With PBE+D3(BJ), we obtain for nitratine (NNaO3) a volume per atom of 12.5 A^3/atom. Experimentally, it has a volume of 12.50 Å³/atom (diffraction).

With GLLB-SC, we obtain for cubic double perovskite Ba2BiO6Y a calculated lowest direct band-gap energy E_dir of 4.003 eV.

Calculations on orthorhombic Co4Hf3Ni2Si6 (space group #69) with PW91 yield a near-Fermi-level density of states (DOS, window half-width ≈ 0.4 eV) of 0.573 states/eV per atom.

Calculations on PbSrTi2O6 (space group Fm-3m) with MACE-MPA-0 (machine-learned potential) yield a formation energy of -2.88 eV/atom.

Calculations on Mg2GeZnO4 (space group R3m) with DFT-PBE yield an effective mass of electrons of 0.28 m0.

With rev-vdW-DF2, we obtain for orthorhombic Br2Sn (space group #62) (-1.2% equibiaxial strain in (001)) (remark: doubtful) a hole effective mass (harmonic mean over directions) of 1.739 m0.

Calculations on a free-standing 2D crystal of MoReS4 (+3% in-plane biaxial strain) with DFT-PBEsol yield a work function φ of 4.42 eV.

Calculations on zircon-type ScPO4 (space group I41/amd) (-1.5% uniaxial strain along [110]) with DFT-PBEsol yield an εs of 11.4.

Calculations on monoclinic BiO3Sc (space group #8) with DFT-PBE yield a volume per atom of 14.5 A^3/atom. When BiO3Sc (C2) is measured, the volume is 13.73 Å³/atom (diffraction).

Calculations on hcp Cu (space group P63/mmc) with MEAM (force field) yield a volume per atom of 11.8 A^3/atom. Experimentally, Cu (Fm-3m) has a volume of 11.49 Å³/atom (180 K, diffraction).

Calculations on monoclinic Cd2HgMg2Te6Zn (space group #5) (+1% (100) biaxial strain, out-of-plane dimension fixed) with DFT (r2SCAN) yield a calculated electronic band gap of 1.28 eV.

Calculations on cubic CuSe (space group #216) with DFT-PBEsol yield a volume per atom of 19.8 A^3/atom. In the lab, CuSe (P63/mmc) shows a volume of 19.31 Å³/atom (diffraction).

Calculations on trigonal ordered In0.5Ga0.5N (space group #156) (ε = +2.4% along [0001], all other strain components zero) with PET-OMAD-S+D3(BJ) (machine-learned potential) (remark: without LO-TO splitting) yield a highest-frequency Γ mode without LO–TO splitting of 629 cm-1.

With GFN1-xTB (tight binding), we obtain for a free-standing 2D crystal of MoS3SeW (uniaxial ΔL/L0 = -0.8% along the in-plane direction orthogonal to a shortest lattice vector) (remark: doubtful) a hole effective mass (harmonic mean over directions) of 1.577 m0.

Calculations on orthorhombic Al4CoNiPt2 (space group #38) (+4.5% equibiaxial strain in (001)) with PET-OMat-S (machine-learned potential) yield a volume per atom of 14.0 A^3/atom.

Calculations on rhombohedral C4Ti5W3 (space group #160) with PET-MAD-S 1.6 (machine-learned potential) yield a VRH shear modulus G of 61.43 GPa, a Hill-averaged Young's modulus of 167.0 GPa, a C11 of 346.6 GPa, a C12 of 113.5 GPa, a C13 of 125.5 GPa and a C33 of 356.4 GPa.

With rigid-ion Morse (force field), we obtain for tetragonal O4SiZn2 (space group #139) a volume per atom of 9.5 A^3/atom. In the lab, O4SiZn2 (R-3) shows a volume of 12.52 Å³/atom (diffraction).

Calculations on ScTlTe2 (space group I4/mcm) with DFT-PBE yield a volume per atom of 34.9 A^3/atom.

Calculations on a free-standing 2D crystal of Cl2Co with HSEsol yield an electron affinity χ of 4.08 eV.

Calculations on L10 PtZn (-1% equibiaxial strain in (001)) with PET-OMat-S (machine-learned potential) (remark: without LO-TO splitting) yield a highest-frequency Γ mode without LO–TO splitting of 192 cm-1.

Calculations on ZrSe2 (space group I41/amd) with DFT (LDA) yield a volume per atom of 24.7 A^3/atom.

With DFT (LDA), we obtain for monoclinic Hf2S3Se3Ti (space group #8) (+0.75% equibiaxial strain in (001)) (remark: doubtful: the gap is so narrow that the bands may be crossed or inverted) a calculated lowest direct band-gap energy E_dir of 0.238 eV.

With rev-vdW-DF2, we obtain for monoclinic Ge2Se3Sn2Te (space group #6) an a of 4.638 Å, a length of lattice vector b of 4.086 Å, a c-axis length of 11.30 Å, a mass density of 5.793 g/cm3, a mean NN distance of 2.716 Å and a ∠(a, c) of the conventional cell of 90.34 deg.

With GW (G0W0@PBE), we obtain for rock-salt NaBr (space group Fm-3m) a calculated electronic band gap of 6.40 eV. Experiment gives it a band gap of 7.5 eV (rock-salt, approximate).

With GW (G0W0@PBEsol), we obtain for trigonal ordered Cd0.5Zn0.5S (space group #156) a calculated electronic band gap of 2.37 eV.

Calculations on tetragonal CuGa2Zr (space group #129) with PET-MAD-S 1.6 (machine-learned potential) yield a volume per atom of 16.7 A^3/atom.

With rSCAN, we obtain for cubic AsCa3Sb (space group #221) a calculated lowest direct band-gap energy E_dir of 0.882 eV.

Calculations on rocksalt CV (space group #225) (-2% equibiaxial strain in (001)) with rev-vdW-DF2 (remark: without LO-TO splitting) yield a highest-frequency Γ mode without LO–TO splitting of 620 cm-1.

Calculations on orthorhombic C2Cd2Nb (space group #44) with DFT-PBEsol yield a formation energy of 0.87 eV/atom.

Calculations on monoclinic Ni3SbSn3 (space group #8) with DFT (r2SCAN) (remark: doubtful: it includes the strain energy of another functional's geometry) yield a formation energy of -0.18 eV/atom.

Calculations on rhombohedral FH6NaO6Te (space group #146) (ε = -2.4% along [0001], all other strain components zero) with DFT-PBE (remark: doubtful) yield a hole effective mass (harmonic mean over directions) of 5.834 m0.

With DFT (LDA), we obtain for monoclinic Mo2SeTe7W2 (space group #6) (remark: doubtful: it includes the strain energy of another functional's geometry) a formation energy of -0.25 eV/atom.